MACE-MPA-0 (machine-learned potential) predicts that Mg2Cd (space group Cmcm) (+1.6% uniaxial strain along [010]) has a volume of 22.1 Å^3/atom.
PBEsol predicts that Y2ScAlO6 (space group P-6m2) (+1% biaxial strain in the (0001) plane) has a volume of 12.6 Å^3/atom.
PBE predicts that W2CrCo3Ga2 (space group Pn-3m) has a volume of 12.9 Å^3/atom.
MACE-MPA-0 (machine-learned potential) predicts that FeCo2Ni4Au (space group Pmm2) (+2% biaxial strain in the (100) plane) has a volume of 12.2 Å^3/atom.
rigid-ion Morse (force field) predicts that tetragonal STO (space group I4/mcm) (-3% biaxial strain in the (001) plane) (remark: doubtful) has a volume of 11.7 Å^3/atom. In experiments on unstrained SrTiO3 (I4/mcm), the volume is 11.84 Å³/atom (diffraction).
PET-OMAD-S (machine-learned potential) gives ordered Ta0.5Nb0.5Sb (space group Imm2) (-1.6% biaxial strain in the (100) plane) a volume of 20.5 Å^3/atom.
MACE-MPA-0 (machine-learned potential) predicts that ZrTa7Si8 (space group Pmmm) has a volume of 15.8 Å^3/atom.
PBE predicts that B2Nb2SO7 (space group Cm) has a volume of 10.5 Å^3/atom.
PBEsol predicts that Zn3STe2 (space group C222) (-2.4% biaxial strain in the (001) plane) has a volume of 24.1 Å^3/atom.
PET-MAD-S 1.6 (machine-learned potential) gives LuF3 (lutetium trifluoride) (space group P-3m1) (-1.2% biaxial strain in the (0001) plane) a volume of 13.4 Å^3/atom.
GFN1-xTB (tight binding) predicts that InGa2N3 (space group R3) (+1.2% biaxial strain in the (0001) plane) has a volume of 14.5 Å^3/atom.
PET-OMAD-S (machine-learned potential) gives WMo5N6 (space group C2/m) a volume of 9.8 Å^3/atom.